Calculated properties

Crystal, Symmetry, System, Method, Remark, Result, experimental value
Mo₄Cr₂CN₅, P3m1, -, DFT-PBEsol, -, cell length a 2.794 Å; lattice constant c 16.41 Å; density ρ 8.532 g/cm3; nearest-neighbor distance averaged over all atoms 2.101 Å; minimum distance from Cr to its nearest neighbors 2.028 Å; maximum first-shell Cr–neighbour separation r_max 2.053 Å, -
Ag₃In₃SnSb, Pm, +2.4% biaxial strain in the (010) plane, PBE+SOC, doubtful, DOS near EF (about ±0.2 eV) 0.369 states/eV per atom, -
ordered Cd₀.₅Hg₀.₅Te, P3m1, -3% uniaxial strain along [11-20], DFT (LDA), -, lowest q = 0 optical phonon frequency ν_opt (minus sign if imaginary) 23.11 cm-1, -
cubic CaTiO3, Pm-3m, -, GW (G0W0 from PBE), -, "computed direct gap Eg,dir 3.785 eV", "CaTiO3 (orthorhombic perovskite, Pnma): smallest direct gap 3.5 eV (Gamma-Gamma, approximate)"
GdMnIn₄, Cmcm, -, PBE+U, -, cell length a 4.575 Å; b 17.09 Å; lattice constant c 7.332 Å, -
WReO6, P4/mmm, -, DFT-r2SCAN, doubtful, DOS near EF (about ±0.4 eV) 0.167 states/eV per atom, -
Al₄P₂AsSb, Cm, -, DFT-PBE, doubtful, CBM effective mass 0.34 m_0, -
GeSc₂Se₂Te₂, P1, -, DFT-PBEsol, -, density ρ 5.396 g/cm3; nearest-neighbor distance averaged over all atoms 2.702 Å; cell length a 6.775 Å; b 6.853 Å; lattice constant c 8.035 Å, -
LuVAg, Fmm2, -, DFT-PBEsol, -, density ρ 9.714 g/cm3; nearest-neighbor distance averaged over all atoms 2.827 Å; cell length a 4.500 Å; b 4.505 Å; mean Ag-site bond distance (CN = 14) 3.119 Å, -
Sr₂HfGeO₆, Fm3̄m, -, revTPSS, doubtful, hole effective mass (harmonic mean over directions) 1.121 m_0, -
BAlN₂, P3m1, -, PET-OMAD-S (machine-learned potential), -, cell volume per atom 8.2 Å3/atom, -
Ta₂O₅, Pbam, -2% biaxial strain in the (001) plane, DFT-PBEsol, -, cell length a 5.589 Å; b 11.72 Å; lattice constant c 3.550 Å; density ρ 6.311 g/cm3; nearest-neighbor distance averaged over all atoms 1.862 Å; minimum distance from O to its nearest neighbors 1.818 Å, unstrained Ta2O5 (phase not stated): density 8.2 g/cm³ (given as specific gravity)
ordered In₁.₅Al₀.₅O₃, R3, -1.6% biaxial strain in the (0001) plane, DFT (LDA), -, CBM effective mass 0.20 m_0, -
Hf₃Nb₃CrN₇, Cm, -1.5% biaxial strain in the (010) plane, DFT (LDA), -, cell volume per atom 10.3 Å3/atom, -
FePt, Pm3̄m, -, DFT-PBEsol, not the ground state, DOS near EF (about ±0.2 eV) 1.416 states/eV per atom; ⟨vF⟩ 3.017 10⁵ m/s; spin polarisation near the Fermi level -81.32 %; largest local magnetic moment (spin contribution) 3.037 Bohr magnetons, FePt (P4/mmm): ordered moment 2.8 μB (for Fe)
PbFeO₂, P4/mmm, -, DFT-PBE, -, cell volume per atom 14.3 Å3/atom, -
Sb₂S₃, Pnma, "+1.5% uniaxial strain along [010], other dimensions held", PBE+D3(BJ), -, lowest q = 0 optical phonon frequency ν_opt (minus sign if imaginary) 22.44 cm-1, -
Au2PdInSn4, P2/m, +1.5% biaxial strain in the (001) plane, DFT (LDA), -, DOS near EF (about ±0.2 eV) 0.432 states/eV per atom, -
double perovskite Cs₂AgSbCl₆, Fm3̄m, -, DFT-PBE, -, cell length a 10.85 Å; density ρ 3.687 g/cm3; nearest-neighbor distance averaged over all atoms 2.916 Å; minimum distance from Sb to its nearest neighbors 2.678 Å; maximum first-shell Sb–neighbour separation r_max 2.678 Å, a = 10.701 Å (powder X-ray diffraction)
ordered Hf₀.₆Zr₀.₄O₂, I4/mmm, -, MACE-MPA-0 (machine-learned potential), -, lowest q = 0 optical phonon frequency ν_opt (minus sign if imaginary) 53.83 cm-1, -
CaZrO₂Se, P4/mmm, -, DFT-HSE06, -, "computed direct gap Eg,dir 3.621 eV", -
SrAl₂Ga₂, P3̄m1, -, PET-MAD-S 1.6 (machine-learned potential), -, Voigt–Reuss–Hill shear modulus 18.93 GPa; E_VRH 49.79 GPa; C11 81.73 GPa; C12 31.31 GPa; C13 36.12 GPa; C33 47.38 GPa, -
ordered Sn₀.₅Ge₀.₅O₂, Cmmm, +0.75% uniaxial strain along [010], HSE06@PBE, -, computed band gap Eg 2.31 eV, -
Co₃Fe, Pm3̄m, -, DFT-PBE, -, cell volume per atom 11.1 Å3/atom, -